Computed values

compound	space group	system	functional	mean atomic volume [Å^3/atom]	lab value
Co₃Pd₄	C2/m, #12	-	DFT (r2SCAN)	13.5	-
CdZn3Se4	I-42m	-	r2SCAN+rVV10	23.8	-
V₅Si	Cmmm, #65	-	DFT-PBEsol	12.8	-
Sc5Zr3N8	R-3m	-	DFT-PBEsol	11.4	-
YThZn₁₇	R3m, #160	-	DFT (r2SCAN)	15.7	-
CaZr2Ir2	I4/mmm	-	DFT (r2SCAN)	22.4	-
MgCu5	R32	-	DFT (r2SCAN)	12.4	-
CuHg₂AlS₄	I4̄2m, #121	-	DFT (r2SCAN)	21.9	-
Cr₄ZnGaC₂	P6̄m2, #187	-	r2SCAN+rVV10	11.2	-
CaZn2As2	P-3m1	-	r2SCANh	20.8	volume 21.03 Å³/atom (diffraction)
CeCoSb₂	P4/nmm, #129	-	DFT (r2SCAN)	23.4	-
Sc₂O₂S (scandium oxysulfide)	P6₃/mmc, #194	-	r2SCAN+D4	13.4	volume 13.43 Å³/atom (diffraction)
Cu₄Ga	I4/m, #87	-	DFT (r2SCAN)	12.0	-
MnAu₈	I4/mmm, #139	-	DFT (r2SCAN)	17.3	-
LaY₃In₄(AsO₄)₈	I4̄2m, #121	-	B3LYP	13.2	-
Ba2Cu4ThO8	Cmmm	-	DFT (r2SCAN)	13.9	-
LiSr3Zr4(AsO4)8	P1	-	r2SCANh	15.1	-
TmRh₃B	Pm3̄m, #221	-	DFT (r2SCAN)	14.2	volume 14.24 Å³/atom (diffraction)
Ir3Al2C	P4132	no spin	DFT (r2SCAN)	12.7	-
Zr2Sn	I4/mmm	-	DFT (r2SCAN)	22.9	-
SrPt₄Bi₁₂	Im3̄, #204	-	r2SCAN+rVV10	28.8	-
Sc₇TiB₁₆	P6/mmm, #191	-	DFT (r2SCAN)	9.8	-
Mg₄CoIn₇Sn₄As₁₆	I4̄, #82	-	r2SCAN+rVV10	27.1	-
BaAg₂Te₂	Pnma, #62	-	r2SCAN+rVV10	29.7	-